Computed values

PW91 predicts that a freestanding sheet of ordered GeS0.5Se0.5 (No. 11) (1L) has an E_vac − E_VBM of 4.66 eV. Experiment gives GeS0.5Se0.5 (alloy, Pnma) an ionisation energy of 5.6 eV (XPS).

DFT-r2SCAN gives ordered Au2As0.5P2.5 (No. 8) a mean interatomic distance between phosphorus and its 3 nearest neighbouring atoms of 2.274 Å and a mean interatomic distance between arsenic and its 3 nearest neighbouring atoms of 2.373 Å.

DFT-r2SCAN gives the silver(0001) surface (No. 166) (7.3-Å-thick slab) a calculated band gap of 0.00 eV. In experiments on bulk Ag (Fm-3m), the band gap is 0 eV (a metal, no gap).

DFT-PBE gives C substituting for N (next to 3 Al and 1 Sc) in ScAlN2 (R3m) (1 in 14) a total spin moment per cell of 1 Bohr magnetons and a highest spin moment of any atom of 0.350 Bohr magnetons.

WC predicts that a (0001)-oriented film of rhodium(III) sulfide (thickness of about 8 Å, with substitution of the outermost Rh by In) has a calculated band gap of 0.97 eV.

MACE-MPA-0 (machine-learned potential) gives NbTaCN (No. 160) a volume per atom of 11.2 A^3/atom.

DFT-PBEsol predicts that CsHClF (No. 46) has an E_form of -1.86 eV per atom.

RPBE gives a sheet of Sn2PtS4Se2 an EA of 4.71 eV.

DFT-PBE gives ordered In0.5Al0.5P0.5As0.5 (No. 156) a stiffness matrix element C44 of 27.61 GPa, an isotropic Poisson ratio (VRH) of 0.274, an isotropic aggregate V_P of 5.088 km s⁻¹, a polycrystalline transverse sound velocity of 2.841 km s⁻¹ and a Debye temperature Θ_D from the average sound velocity of 322.6 K.

DFT-PBE predicts that the ordered Mg0.5Zn0.5S(11-20) surface (No. 160) (3.9-Å-thick slab) has an EA of 3.21 eV.

DFT (LDA) gives a neutral vacant N site in ordered Sc0.25In0.25Al0.5N (No. 82) (32-atom simulation cell) (remark: doubtful) a total spin moment per cell of 0.478 Bohr magnetons and a highest spin moment of any atom of 0.145 Bohr magnetons.

DFT-PBE predicts that a neutral Sb-on-Ru antisite in Ru3Sb (Pm-3m) (32-atom cell) has a DOS near E_F (about ±0.4 eV) of 1.374 states/eV per atom.

DFT-PBE predicts that F substituting for O (site 1 of 4) in SnTi2Sr3O9 (No. 123) (1 in every 18 substituted) (remark: doubtful: the moment doesn't fit the electron count, so bands are partly filled on this k-mesh) has a total spin moment per cell of 0.660 Bohr magnetons and a highest spin moment of any atom of 0.138 Bohr magnetons.

DFT-PBEsol gives the Cd3Be2S4Te(100) surface (No. 119) (7.7-Å-thick slab) a mean NN distance of 2.274 Å, a vertical distance between the film's topmost and bottommost nuclei of 6.711 Å and a smallest interatomic separation of 2.038 Å.

rev-vdW-DF2 gives WCu2S2Se2 (No. 42) (remark: doubtful) an average electron effective mass of 1.14 mₑ.

DFT-r2SCAN gives S substituting for Cl in a sheet of YCl (12.5% S) a DOS near E_F (about ±0.4 eV) of 0.928 states/eV per atom.

DFT-PBE gives TiHfCN (P4/mmm) a bulk modulus B of 252 GPa.

DFT-PBE gives the (11-20) surface of Cd2Zn3S4Te (R3m) (6.1 Å film) a calculated minimum direct energy gap of 1.778 eV.

DFT-PBEsol predicts that a neutral vacant Co site in layered lithium cobalt oxide (No. 166) (28-atom simulation cell) has an average displacement of first-nearest-neighbor atoms away from the defect site of 0.175 Å and a max. displacement of host atoms of 0.187 Å.

revPBE+D3 gives the ordered Cd0.4Hg0.4Zn0.2S(100) surface (No. 44) (4.1-Å-thick slab) an E_vac − E_VBM of 5.70 eV.

HSE06@PBE predicts that scheelite-type yttrium arsenate has a calculated band gap of 6.03 eV.

optB86b-vdW gives the (100) surface of monoclinic CoGe (C2/m) (5.8 Å film) a DOS near E_F (about ±0.2 eV) of 0.885 states/eV per atom.

DFT-PBEsol predicts that Zr substituting for Ti in ordered Hf0.5Ti0.5Si (No. 31) (25% Zr substitution) has a DOS near E_F (about ±0.4 eV) of 0.335 states/eV per atom.

optB88-vdW gives YLa3N4 (No. 221) (remark: doubtful: it includes the strain energy of another functional's geometry) an E_form of -1.60 eV per atom.